DFT results

Crystal  Space group  System  Functional  Remark  Result  experiment
Mg5SnO6  #12  -  SevenNet-0 (machine-learned potential)  -  formation energy -2.28 eV/atom  -
SnPtSe4  -  sheet, -2% biaxial strain in its plane  DFT-PBEsol  -  mean distance to the nearest neighbour 2.525 Å; height between the outermost atoms 3.064 Å; shortest distance from Se to its first shell of neighbours 2.496 Å; longest distance from Se to its first shell of neighbours 2.679 Å  -
alpha-SnO  P4/nmm  started as Cmce  optB86b-vdW  doubtful  volume 17.5 Å³/atom  volume = 18.13 Å³/atom (296 K, diffraction)
BiSbO4  #65  +2.4% [001] uniaxial strain, lateral dimensions fixed  PBE+D3  -  computed band gap 0.38 eV  -
NaZnAs  #129  -  DFT-PBE  -  volume 20.9 Å³/atom  -
GeSi5N8  #6  -  DFT (LDA)  -  computed smallest direct gap 3.983 eV  -
eta-Cu2In  P63/mmc  at 7.5 GPa  DFT-PBEsol  -  computed band gap 0.00 eV  -
LaAlNb2O8  #8  -  DFT-HSE06  -  computed smallest direct gap 4.619 eV  -
CuAl  P-6m2  -  DFT-PBEsol  -  volume 13.3 Å³/atom  CuAl (C2/m): volume = 14.03 Å³/atom (diffraction)
Pb6Zn2S3Se5  #6  -  DFT-PBEsol  -  electron effective mass 0.30 m_e  -
MgCdTe2  #156  -0.75% biaxial strain parallel to (0001)  PBE+SOC  -  computed band gap 1.28 eV  -
FePd  #221  -  DFT (LDA)  not the ground state  magnetic moment 1.66 μB/atom  Fe0.5Pd0.5 (alloy, Fm-3m): saturation moment per atom = 1.586 μB
Cd2SSe  #166  -  DFT-PBE  -  formation energy -0.50 eV/atom  -
GaS  -  sheet  HSE06@PBE  -  ionization potential 6.77 eV  -
Ge6Si5C  #156  under 10 GPa  DFT-PBEsol  -  volume 18.0 Å³/atom  -
ScInO3  #155  uniaxially strained by +1% along [1-100]  SevenNet-l3i5 (machine-learned potential)  -  volume 12.7 Å³/atom  -
InGaN2  #8  -  DFT-PBEsol  -  hole mass (harmonic mean over directions) 0.172 m_e  -
MgZnO2  #6  +2% biaxial strain parallel to (010)  AM05  -  hole mass (harmonic mean over directions) 0.909 m_e  -
Si3Ge5  Cm  -  PET-OMAD-S (machine-learned potential)  -  formation energy 0.02 eV/atom  -
Ga2GeSiO7  #8  -  DFT-PBEsol  without LO-TO splitting  highest zone-center phonon 1102 cm-1  -
Mn2OS  #166  -  DFT-PBEsol  doubtful: it includes the strain energy of another functional's geometry  formation energy -0.74 eV/atom  -
Sr2NiTeO6  #87  -  DFT-HSE06  not the ground state  computed band gap 3.35 eV  Sr2NiTeO6 (C2/m): band gap = 3.71 eV (powder, 298 K, diffuse reflectance)
hcp Cd  #194  under 6 GPa  DFT-PBEsol  -  density of states within about 0.2 eV of the Fermi level 0.196 states/eV per atom; mean Fermi velocity 14.32 10⁵ m/s  -
Ge2C  #156  -  DFT-PBEsol  -  density of states within about 0.4 eV of the Fermi level 0.153 states/eV per atom  -
PbFCl  #194  uniaxially strained by -0.5% along [0001]  SCAN  -  hole mass (harmonic mean over directions) 0.860 m_e; energy relative to the unstrained cell 0.125 meV/atom; uniaxial stress, positive in tension -0.185 GPa  -
HfTaN2  #38  +3% [001] uniaxial strain, lateral dimensions fixed  DFT-PBEsol  -  mean distance to the nearest neighbour 2.217 Å; shortest distance from Hf to its first shell of neighbours 2.227 Å; longest distance from Hf to its first shell of neighbours 2.298 Å  -
AlB7N8  P-6m2  at 3 GPa  PBE+D3  -  volume 9.3 Å³/atom  -
YSc2In2N5  #160  -  PET-OMat-S (machine-learned potential)  -  volume 12.8 Å³/atom  -
CdHgS2  #156  uniaxially strained by -1% along [11-20]  DFT-PBEsol  -  mean transverse strain 0.366 %  -
ThZnSe3  #63  at the lattice parameters of ThMnSe3  DFT-PBEsol  -  mean distance to the nearest neighbour 2.678 Å; mean distance from the Zn site to its 6 nearest neighbours 2.643 Å  -
TiPdGe  #129  -  DFT-PBEsol  -  volume 15.5 Å³/atom  TiPdGe (P-62m): volume = 15.52 Å³/atom (293 K, diffraction)
In2Al2GaP5  #5  -  HSE06@PBE  -  computed smallest direct gap 2.672 eV  -